Computed values

PtNiAl<sub>2</sub> in P4/mmm, tetragonal, [010], [001] shear strain component = +2.25% by optB88-vdW → density of states within about 0.2 eV of the Fermi level 0.383 states/eV per atom, mean Fermi velocity 7.641 10⁵ m/s, energy relative to the unstrained cell 1.893 meV/atom, shear stress 2.023 GPa
NbGe<sub>2</sub> in Fddd, orthorhombic by DFT (PBE) → density 7.988 g/cm³, mean distance to the nearest neighbour 2.648 Å, lattice constant a 5.027 Å, lattice constant b 8.834 Å, lattice constant c 8.919 Å, mean distance from the Ge site to its 14 nearest neighbours 2.978 Å; vs measured: NbGe2 (CrSi2 type, P6222): density = 8.295 g/cm³ (X-ray density)
NiCoAl in F-43m by MACE-MPA-0 (machine-learned potential) → elastic constant C44 20.37 GPa, Poisson's ratio (Hill average) 0.431, longitudinal speed of sound in a polycrystal 5.141 km/s, transverse speed of sound in a polycrystal 1.785 km/s, elastic Debye temperature 251.4 K
ZrV<sub>2</sub>N<sub>3</sub> in I4/mmm, tetragonal by MACE-MPA-0 (machine-learned potential) (remark: doubtful: the cell is unstable against strain in DFT) → elastic constant C44 17.37 GPa, Poisson's ratio (Hill average) 0.380
cubic KSnI<sub>3</sub> by DFT (PBEsol) → formation energy -1.00 eV per atom
WMoO<sub>6</sub>, two-dimensional (2D) nanosheet, biaxial strain ε<sub>∥</sub> = +1% by GLLB-SC → hole mass (harmonic mean over directions) 1.398 m_e
Li<sub>2</sub>NiCo<sub>3</sub>O<sub>8</sub> in R3m, rhombohedral, at p = 6 GPa by DFT (PBEsol) → density of states within about 0.4 eV of the Fermi level 0.613 states/eV per atom, spin polarisation near the Fermi level 16.01 %, largest spin moment on one atom 1.440 μB
Ti<sub>2</sub>Sn<sub>2</sub>S<sub>7</sub>Se, two-dimensional (2D) nanosheet, ε<sub>xx</sub> = +3.2%, other strain components zero, x ∥ shortest lattice vector by DFT-LDA (remark: doubtful) → work function 6.29 eV
bridgmanite (MgSiO<sub>3</sub>), at p = 2.5 GPa by HSE06@PBE → calculated band gap 8.16 eV; vs measured: MgSiO3 (enstatite, Pbca) at ambient pressure: band gap = 8.8 eV (300 K, normal-incidence specular reflectance)
tiemannite (HgSe) by r2SCAN+D4 → volume 29.3 Å³ per atom; vs measured: volume = 28.15 Å³/atom (diffraction)
ZrPdSi<sub>2</sub> in Pmc2<sub>1</sub>, orthorhombic by DFT (PBE) (remark: doubtful: it includes the strain energy of another functional's geometry) → formation energy -0.54 eV per atom
A7 Sb, (0001) in-plane biaxial strain of +0.75% by DFT (PBEsol) (remark: doubtful) → density of states within about 0.2 eV of the Fermi level 0.081 states/eV per atom
zinc blende AlSb, -2.4% strain along [110], no Poisson relaxation by HSE06 hybrid DFT → calculated smallest direct gap 2.423 eV; vs measured: unstrained AlSb (zincblende, F-43m): smallest direct gap = 2.3 eV (0 K, at zone centre)
Al<sub>2</sub>PAs in R3m, rhombohedral, -0.75% axial strain in the [11-20] direction by DFT (PBE) → lowest optical phonon at the zone centre (negative if imaginary) 89.37 cm⁻¹
Mg<sub>2</sub>PbSnS<sub>4</sub> in Cmmm, orthorhombic by PET-OMAD-S (machine-learned potential) → bulk modulus 63 GPa
Sc3Al2N5 in Immm by MACE-MPA-0 (machine-learned potential) (remark: without LO-TO splitting) → highest zone-center phonon 668 cm⁻¹
HfZrN<sub>2</sub> in Pmma, orthorhombic, (010) in-plane biaxial strain of -1.2% by PET-MAD-S 1.6 (machine-learned potential) → energy relative to the unstrained cell 5.942 meV/atom, mean in-plane stress, positive in tension -6.882 GPa
w-BN in P63mc by HSE03 → calculated band gap 6.27 eV; vs measured: BN (hexagonal, P63/mmc): band gap = 5.9 eV (direct)
AgThCuS<sub>3</sub> in Cmcm, orthorhombic by r2SCAN+D4+SOC (remark: doubtful: it includes the strain energy of another functional's geometry) → formation energy -1.23 eV per atom
NiAs-type CrTe, -1% axial strain in the [11-20] direction by HSE06 hybrid DFT → calculated band gap 0.00 eV; vs measured: unstrained CrTe (B8_1 (NiAs type), P63/mmc): band gap = 0 eV (metallic, no gap)
SrZrO3 in P63/mmc by r2SCAN meta-GGA → hole mass (harmonic mean over directions) 1.635 m_e
GeSi<sub>2</sub> in P3m1, trigonal, -2% axial strain in the [0001] direction by GW (G₀W₀@PBE) → calculated smallest direct gap 1.407 eV
SiGe in P2<sub>1</sub>/m, monoclinic, (001) in-plane biaxial strain of -1% by HSE06 hybrid DFT (remark: doubtful: the step to a band edge, which was taken from another method's bands, may not hold here) → calculated band gap 0.92 eV; vs measured: Si0.5Ge0.5 (alloy, amorphous): optical gap = 1.45 eV (film, hydrogenated a-Si,Ge:H, about 50 at.% Ge, glow discharge, Tauc plot)
SnC in P6<sub>3</sub>mc, hexagonal, at p = 4 GPa by r2SCAN meta-GGA → calculated smallest direct gap 1.236 eV